formula & symmetry & case & method & result & experiment \\
\hline
O₃₂PtTi₁₅ & P4̄m2, tetragonal & - & r²SCAN & rigidity modulus 62 GPa; Young's modulus E 169 GPa & - \\
B2 IrZr & - & - & r²SCAN & formation energy -0.84 eV per atom & - \\
Li6O2Te & Pmmn & - & HSE & calculated min. direct gap 2.16 eV; calculated electronic band gap Eg with SOC included 2.02 eV; crystallographic density Dx 2.47 g/cc; signed distance to the hull of all other phases (positive above) 138 meV per atom & - \\
silver subfluoride (Ag2F) & P-3m1 & - & SCAN & formation energy -0.83 eV per atom & formation enthalpy -210.9 kJ/mol (298 K) \\
Ba₃OTe₂ & Pnma, orthorhombic & - & HSE & calculated min. direct gap 2.62 eV & - \\
MgTe & P6₃/mmc, hexagonal & - & HSE & calculated min. direct gap 2.18 eV & MgTe (F-43m): band gap 3.5 eV (quoted in the Experimental column of Table 1) \\
Cu₂O₂Pb & C2/c, monoclinic & N replacing O & the study of a defect in HSE06 (with r²SCAN's lattice and size correction) & donor level below the CBM (HSE06) 1.63 eV; HSE06 acceptor ionisation energy of the defect, measured from the top of the valence band 0.52 eV; deepest defect level from the nearest band edge (HSE06) 0.52 eV & - \\
GeNi₁₂Sn₂Zn₉ & Pmm2, orthorhombic & - & r²SCAN & crystallographic density Dx 9.05 g/cc; signed distance to the hull of all other phases (positive above) 38 meV per atom; energy of cohesion 3.52 eV per atom; D(EF) 0.47 per eV per atom & - \\